{"compound": "Sr₂TlInCl₂Br₄", "space_group": "Pm", "method": "DFT (PBEsol)", "bulk modulus K [GPa]": 13}
{"compound": "ZrZnAl₂", "space_group": "P4/mmm", "method": "PET-MAD-S 1.6 (machine-learned potential)", "formation energy [eV atom⁻¹]": -0.51}
{"compound": "Rb₂CuBr₃Cl", "space_group": "Amm2", "method": "hybrid DFT (HSE06)", "remark": "not the ground state; doubtful", "reciprocal of the direction-averaged inverse hole effective mass [m₀]": 1.634}
{"compound": "CuAu-ordered CuAlSe₂", "system": "[110] axis strained by +1.6%, remaining dimensions unchanged", "method": "r2SCAN+D3(BJ)", "strain energy per atom [meV atom⁻¹]": 1.272, "uniaxial normal stress (compression negative) [GPa]": 1.189}
{"compound": "La₃YSc₂Se₃S₃", "space_group": "Cm", "method": "r2SCAN+SOC", "average DOS within approximately ±0.4 eV of the Fermi level [states/eV per atom]": 0.472}
{"compound": "Sr2SnI6", "space_group": "C2/m", "method": "r2SCAN+D3(BJ)", "m_e* [m₀]": 0.69}
{"compound": "In₆GaAs₇", "space_group": "R3m", "method": "r2SCAN50", "calculated minimum vertical band gap [eV]": 2.580}
{"compound": "wurtzite AlN", "method": "hybrid DFT (HSE06)", "calculated E_g [eV]": 5.63, "observed": "band gap = 6.2 eV (adamantine, 300 K)"}
{"compound": "La₂CuAuZn₄SnGe", "space_group": "Amm2", "method": "AM05", "remark": "doubtful: it includes the strain energy of another functional's geometry", "formation energy [eV atom⁻¹]": -0.49}
{"compound": "CaLa2SnN", "space_group": "P4/mmm", "method": "DFT (PBEsol)", "volume [A^3/atom]": 24.8}
{"compound": "TaSi", "space_group": "Pnma", "method": "SevenNet-0 (machine-learned potential)", "wavenumber of the lowest-lying optical phonon at the Brillouin zone centre (negative if imaginary) [1/cm]": 44.17}
{"compound": "Cu2InGaO4", "space_group": "C2/m", "method": "DFT (r2SCAN)", "mean Ga-site bond distance (CN = 6) [Å]": 2.021}
{"compound": "ordered Pd₃Te₁.₅Se₀.₅", "space_group": "R3", "method": "DFT (PBEsol)", "wavenumber of the lowest-lying optical phonon at the Brillouin zone centre (negative if imaginary) [1/cm]": 75.60}
{"compound": "V₅RhAl₂", "space_group": "P4̄m2", "method": "MACE-MPA-0 (machine-learned potential)", "volume [A^3/atom]": 13.8}
{"compound": "CaPtGa₆", "space_group": "P4/mmm", "method": "hybrid DFT (HSE06)", "remark": "doubtful: it includes the strain energy of another functional's geometry", "formation energy [eV atom⁻¹]": -0.52}
{"compound": "MgCu2GeSe3Te", "space_group": "Cm", "system": "on the lattice of MgCu2SiSe3Te", "method": "DFT (r2SCAN)", "average distance from each atom to its closest neighbor [Å]": 2.431, "mean Ge-site bond distance (CN = 4) [Å]": 2.442}
{"compound": "TiRu₃B", "space_group": "Pm3̄m", "method": "DFT (r2SCAN)", "e-ph coupling constant": 0.296, "electronic mean free path at T = 300 K [nm]": 9.377}
{"compound": "β-Sn", "space_group": "I4₁/amd", "system": "[110] axis strained by +3%, remaining dimensions unchanged", "method": "DFT (r2SCAN)", "e-ph coupling constant": 0.892, "electronic mean free path at T = 300 K [nm]": 7.337, "observed": "unstrained Sn (I41/amd): electron–phonon coupling constant = 0.6 (by McMillan's formula, inverted McMillan formula from Tc and the Debye temperature)"}
{"compound": "Lu4PAsBiSb", "space_group": "P2/m", "method": "DFT (PBEsol)", "remark": "without LO-TO splitting", "highest Γ-point phonon frequency [1/cm]": 270}
{"compound": "CdGeAsSb", "space_group": "Cc", "method": "optB88-vdW", "volume [A^3/atom]": 30.0}
{"compound": "Ti2Sn2O7", "space_group": "C2/m", "method": "TM", "calculated E_g [eV]": 0.71}
{"compound": "Ca2Zn3Se4Te", "space_group": "R3m", "method": "DFT (PBEsol)", "m_e* [m₀]": 0.14}
{"compound": "Ba₂CdF₆", "space_group": "Immm", "method": "DFT (PBEsol)", "ε(0)": 12.9}
{"compound": "Mg₂Zn₄TeSSe₄", "space_group": "C2/m", "method": "r2SCAN+rVV10", "average DOS within approximately ±0.4 eV of the Fermi level [states/eV per atom]": 0.139}